Calculated properties

| Compound | Symmetry | Case | measured | Functional | Remark | Result |
|---|---|---|---|---|---|---|
| SbAsTe3 | C2/m | - | - | r²SCAN + SOC | The undoped crystal's own electrons and holes change the coefficient by 10 μV/K or more up to 10¹⁸ per cm³ at 300 K, up to 10¹⁹ at 600 K and up to 10²⁰ at 900 K, and the second set's often at heavier doping and lower temperature too. Those values, of which some even have their sign reversed, hang on the gap, and on giving electrons and holes the same relaxation time. r2SCAN usually makes a gap too narrow. HSE06 gives these bands a gap of 0.35 eV | undoped Seebeck coefficient with scattering by density of states (600 K) 7 μV/K |
| OsRuTe4 | P2/m, No. 10 | - | - | r2SCAN | - | quadrupole coupling size (Os) 236 MHz; highest NQR line (Os) 123 MHz |
| IrRh3Na4Se8 | R-3m, No. 166 | - | - | r2SCAN | - | field gradient Vzz (Ir) 8.80 ×10²¹ V/m²; field gradient's asymmetry (Ir) 0.00; quadrupole coupling size (Ir) 174 MHz; highest NQR line (Ir) 86.8 MHz |
| Ni2Si(100) [Pnma]/SiO2(110) [I-42d] interface | - | - | - | r²SCAN+rVV10 | - | interface dipole -0.78 eV |
| SnAl2Ir2RhY3 | Amm2, No. 38 | - | - | r2SCAN | - | field gradient's asymmetry (Rh) 0.60; field gradient Vzz (Ir) 31.3 ×10²¹ V/m²; field gradient's asymmetry (Ir) 0.21; quadrupole coupling size (Ir) 618 MHz; highest NQR line (Ir) 311 MHz |
| Cu(111) coating on SiO2(0001) (quartz type) | - | - | - | r²SCAN+rVV10 | - | spacing 3.05 Å |
| Sc2CrInC | P4/mmm | - | - | r2SCAN | - | Curie Weiss temperature 288 K |
| EuCaBaSb2 | Cmc2_1, No. 36 | - | - | r²SCAN+U | - | Curie Weiss temperature 8.2 K |
| GaPd3Ni | C2/m, No. 12 | - | - | r2SCAN | - | field gradient Vzz (Ni) 1.81 ×10²¹ V/m²; field gradient's asymmetry (Ni) 0.45; quadrupole coupling size (Ni) 7.09 MHz; highest NQR line (Ni) 3.66 MHz; field gradient Vzz (Ga) 4.55 ×10²¹ V/m²; field gradient's asymmetry (Ga) 0.76 |
| TiIr4Zn3 | I4/mmm | - | - | r2SCAN | - | field gradient Vzz (Ir) -2.48 ×10²¹ V/m²; field gradient's asymmetry (Ir) 0.28 |
| LiTl3Np2S6 | C2/m | - | - | r²SCAN+rVV10 | - | electrons per atom (filled shells, S 3p) 4.5; band centre from the valence band top (filled shells, S 3p) -2.11 eV |
| NbLi2O3 | P-1, No. 2 | - | - | r2SCAN | - | elastic constant (C44) 92.7 GPa; elastic constant (C55) 109 GPa; elastic constant (C66) 85.5 GPa; elastic constant (C14) 8.1 GPa; elastic constant (C15) -19.4 GPa; elastic constant (C16) 21.0 GPa |
| SnCu2Tl2S4 | Ibam, No. 72 | on the r2SCAN structure | band gap 1.4 eV (powder) | G0W0 from HSE06 | - | calculated band gap 1.5 eV |
| Cd2Na3AsO6 | C2/m, No. 12 | Li-on-Cd substitution, in the growth that favours it most | - | r²SCAN with HSE06 band edges | further charges may be stable | formation energy with Fermi level at valence band top (charge 0) 0.99 eV |
| CuIrSr | Imma, No. 74 | - | - | r2SCAN | - | field gradient Vzz (Ir) -18.5 ×10²¹ V/m²; field gradient's asymmetry (Ir) 0.02 |
| GaCuFeTi | F-43m, No. 216 | - | - | r²SCAN + SOC | - | magnetic anisotropy constant -0.21 MJ/m³; magnetic anisotropy energy -0.067 meV per magnetic atom |
| Ba3Fe2ScO9 | P-3m1 | - | - | r2SCAN | - | Curie temperature 273 K |
| Ag3MnBr2Cl6 | P-1 | - | - | r²SCAN+U+rVV10 | - | nearest neighbours (Mn–Cl) 2.28 Å; nearest neighbours (Ag–Cl) 2.48 Å; nearest neighbours (Ag–Br) 2.62 Å |
| Tl3SbS3 | R3m, No. 160 | Sb-site vacancy | - | HSE06 | - | transition level above valence band (-1/-3) 1.32 eV; transition level below conduction band (-1/-3) 0.61 eV |
| Co3Mn2Cr | Cmmm, No. 65 | - | - | r²SCAN + SOC | - | magnetic anisotropy constant 0.084 MJ/m³; magnetic anisotropy energy 0.0061 meV per magnetic atom; magnetic anisotropy field 0.11 T; magnetic hardness parameter 0.17; bound on the energy product 159 kJ/m³ |
| CuAu2Si | Imm2, No. 44 | gold-197 Mössbauer spectra | - | r2SCAN | - | quadrupole splitting (Au) -2.03 mm/s; field gradient Vzz (Au) -19.0 ×10²¹ V/m²; field gradient's asymmetry (Au) 0.21 |
| Ni5CaGe3 | P4/mbm, No. 127 | - | - | r2SCAN | - | elastic constant (C11) 201 GPa; elastic constant (C12) 84.3 GPa |
| α-LaS2 | P21/c | - | - | HSE06 + SOC | - | undoped Seebeck coefficient (600 K) -154 μV/K |
| IrMgBa2 | R3m, No. 160 | - | - | r²SCAN+rVV10 | - | nearest neighbours (Mg–Ir) 2.64 Å; nearest neighbours (Ba–Ir) 3.38 Å; nearest neighbours (Ba–Mg) 3.39 Å |
| BaFe2AsP | I4mm | - | - | r²SCAN + SOC | - | orbital moments (spins along [1 −1 0], Fe) 0.061 μB; orbital moments (spins along c, Fe) 0.061 μB |
| IrRh2Cr | Amm2, No. 38 | iridium-193 Mössbauer spectra | - | r2SCAN | - | quadrupole splitting (Ir) -0.68 mm/s; field gradient Vzz (Ir) -4.26 ×10²¹ V/m²; field gradient's asymmetry (Ir) 0.46 |
| Cu2Pt2Ni5 | C2/m, No. 12 | - | - | r²SCAN + SOC | - | orbital moments (spins along [0.62 0 1], Pt) 0.086 μB; orbital moments (spins along [0.62 0 1], Cu) -0.004 μB; orbital moments (spins along [−0.40 0 1], Pt) 0.107 μB; orbital moments (spins along [−0.40 0 1], Cu) -0.001 μB |
| CaCs4F5 | I4/m, No. 87 | - | - | r2SCAN | - | net moment 0.0 μB per atom |
| Pd2CuAu | P4/mmm | - | - | r2SCAN | - | field gradient Vzz (Au) -6.97 ×10²¹ V/m²; field gradient's asymmetry (Au) 0.00; quadrupole coupling size (Au) 92.2 MHz; highest NQR line (Au) 46.1 MHz |
| F-43m TiPtGe(100) on Fm-3m PbS(100) | - | - | - | r²SCAN+rVV10 with HSE06 band edges | this method missed its lab check | conduction offset (film less substrate) 1.53 eV |
| Ga2Pd8Ni | C2/m, No. 12 | - | - | r2SCAN | - | field gradient Vzz (Ni) -6.84 ×10²¹ V/m²; field gradient's asymmetry (Ni) 0.05; quadrupole coupling size (Ni) 26.8 MHz; highest NQR line (Ni) 13.4 MHz; field gradient Vzz (Ga) -3.75 ×10²¹ V/m²; field gradient's asymmetry (Ga) 0.76 |
| Au2Mg9Ca | I4_1/amd, No. 141 | gold-197 Mössbauer spectra | - | r2SCAN | - | quadrupole splitting (Au) 1.10 mm/s; field gradient Vzz (Au) 10.1 ×10²¹ V/m²; field gradient's asymmetry (Au) 0.42 |